When strontium carbide-I is calculated with PET-OMat (a learned potential that was trained on PBE), at its own relaxed structure and not DFT's, the volume is 19.2 Å³ per atom. Measurements on SrC2 (I4/mmm) find a volume of 19.09 Å³/atom (diffraction).
When YCl3 (yttrium chloride) [C2/m, No. 12] is calculated with HSE06+D3, the volume is 29.3 Å³ per atom. In the lab, YCl3 (C2/m) shows a volume of 31.05 Å³/atom (diffraction).
When LaPt [Cmcm, No. 63] is calculated with BLYP, the volume is 27.3 Å³ per atom.
When Heusler Co2TiSi is calculated with vdW-DF3-opt2, the volume is 11.7 Å³ per atom.
We ran PET-OMATPES (a learned potential that was trained on r2SCAN), at its own relaxed structure and not DFT's on InAs (indium arsenide) and found that its volume is 28.5 Å³ per atom. In the lab, it shows a volume of 27.79 Å³/atom (diffraction).
When TaCl5 (tantalum pentachloride) [C2/m, No. 12] is calculated with r2SCAN+D4, the volume is 27.2 Å³ per atom. As measured, it has a volume of 26.38 Å³/atom (193 K, diffraction).
When CeRh3 [Pm-3m] is calculated with r2SCAN-L, the volume is 16.8 Å³ per atom. In experiments on it, the volume is 16.28 Å³/atom (diffraction).
When scheelite-type barium tungstate is calculated with RPBE, the volume is 18.3 Å³ per atom.
We ran optB88-vdW on C15 TaCo2 and found that its volume is 12.6 Å³ per atom. In experiments on it, the volume is 12.59 Å³/atom (diffraction).
We ran optB88-vdW on Rb2In2(Te4O10)(TeO3)2 [P-1, No. 2] and found that its volume is 17.5 Å³ per atom. As measured, it has a volume of 17.27 Å³/atom (298 K, diffraction).
When Sr2Co2O5 [Ima2] is calculated with vdW-DF3-opt2, the volume is 12.8 Å³ per atom. Experimentally, it has a volume of 13.36 Å³/atom (diffraction).
When B2 cesium auride is calculated with SCAN, the volume is 38.5 Å³ per atom. Experimentally, it has a volume of 38.71 Å³/atom (diffraction).
We ran r2SCAN+D4 on MgGa2S4 [C2/c] and found that its volume is 20.7 Å³ per atom. In the lab, it shows a volume of 20.81 Å³/atom (diffraction).
We ran PBE+D3 on Ba4Ru3O10 [Cmce] and found that its volume is 14.7 Å³ per atom.
When SrO2 [I4/mmm] is calculated with HSEsol, the volume is 13.4 Å³ per atom. Experiment gives it a volume of 13.76 Å³/atom (diffraction).
We ran r2SCAN+D3 on CeRu4Sb12 [Im-3, No. 204] and found that its volume is 23.5 Å³ per atom.
When monoclinic zinc diarsenide is calculated with r2SCANh, the volume is 23.2 Å³ per atom. Experimentally, ZnAs2 (P21/c) has a volume of 23.29 Å³/atom (diffraction).
We ran PBE0 on Co2Al5 [P63/mmc] and found that its volume is 13.4 Å³ per atom. In the lab, it shows a volume of 13.67 Å³/atom (diffraction).
We ran optB88-vdW on δ-hafnium nitride and found that its volume is 11.7 Å³ per atom. Experimentally, it has a volume of 11.53 Å³/atom (diffraction).
When NbAu2 [P6/mmm, No. 191] is calculated with optB86b-vdW, the volume is 17.2 Å³ per atom. In experiments on NbAu2 (P6/mmm), the volume is 16.69 Å³/atom (diffraction).
When bowieite (rhodium(III) sulfide) is calculated with PET-MAD (a learned potential that was trained on r2SCAN), at its own relaxed structure and not DFT's, the volume is 15.7 Å³ per atom. Experimentally, Rh2S3 (Pbcn) has a volume of 15.54 Å³/atom (diffraction).
When PrRu4P12 [Im-3] is calculated with revPBE, the volume is 15.8 Å³ per atom.
When Tl6SI4 [P4/mnc] is calculated with r2SCAN-L, the volume is 39.4 Å³ per atom. When it is measured, the volume is 36.69 Å³/atom (293 K, diffraction).
We ran HSEsol on Fe7C3 [Pnma, No. 62] and found that its volume is 9.2 Å³ per atom. Experimentally, Fe7C3 (Pnma) has a volume of 9.31 Å³/atom (diffraction).